Computed values

Hf<sub>3</sub>TiIn intermetallic in Cmcm; HSE06; formation energy -0.07 eV per atom
Pt<sub>2</sub>Ni<sub>5</sub> intermetallic in C2/m; PBEsol; formation energy -0.05 eV per atom
Mg<sub>2</sub>LaPt intermetallic in Cmcm; rev-vdW-DF2 (remark: doubtful: it includes the strain energy of another functional's geometry); formation energy -0.67 eV per atom
SnZrCa<sub>2</sub>P<sub>2</sub>N<sub>2</sub> in P2/m; revTPSS (remark: doubtful: it includes the strain energy of another functional's geometry); formation energy -0.66 eV per atom
WMoCrC<sub>3</sub> (tungsten molybdenum chromium carbide) in P3m1; r2SCAN; formation energy -0.09 eV per atom
KCO<sub>2</sub>H in Cmcm; PBEsol; formation energy -1.33 eV per atom; vs lab value: formation enthalpy = -679.7 kJ/mol (298.15 K, critically evaluated thermochemical data)
CaAuInGa in C2/m; HSE06 (remark: doubtful: it includes the strain energy of another functional's geometry); formation energy -0.59 eV per atom
SnCa<sub>4</sub>GeTe<sub>6</sub> in C2/m; MACE-MPA-0 (machine-learned potential); formation energy -1.15 eV per atom